First-principles data

DFT-HSE06 predicts that MgSnZn3O5 in Imm2 (remark: doubtful) has a calculated bandgap energy of 0.40 eV.
B3LYP gives YHgNS in R-3m a calculated bandgap energy of 1.11 eV.
DFT-r2SCAN predicts that MgTiCu4 in Cmmm (same cell size and shape as MgTiAu4) has a calculated bandgap energy of 0.00 eV.
Experiment gives unstrained Li2MnSnSe4 (orthorhombic) a band gap of 2.03 eV. DFT-r2SCAN predicts that Li2MnSnSe4 in I-4 ((001)-plane biaxial strain: +1.5%) has a calculated bandgap energy of 1.85 eV.
TASK gives Ba2Te2SeS in P1 ((001)-plane biaxial strain: +2.4%) a calculated bandgap energy of 1.34 eV.
HSEsol predicts that CaMgGe in F-43m has a calculated bandgap energy of 1.06 eV.
Measurements on unstrained GeO2 (rutile, P42/mnm) find a band gap of 4.68 eV. B3LYP gives rutile germanium dioxide (+2% uniaxial deformation along [110]) a calculated bandgap energy of 3.84 eV.
TASK predicts that RbTlAu2I4 in I222 has a calculated bandgap energy of 3.83 eV.
In the lab, CuSiO3 (dehydrated dioptase, R-3) shows a band gap of 3.52 eV (powder, 300 K, UV-VIS reflectance). r²SCAN+SOC predicts that copper metasilicate (CuSiO3) in Pmma (remark: not the ground state) has a calculated bandgap energy of 1.30 eV.
HSE12 gives TiNiIn5 in P4/mmm a calculated bandgap energy of 0.00 eV.
DFT-HSE06 predicts that Zr3TiBi2Sb2 in P3m1 has a calculated bandgap energy of 0.00 eV.
BEEF-vdW predicts that Cu2CdSiSeTe3 in Cm has a calculated bandgap energy of 0.23 eV.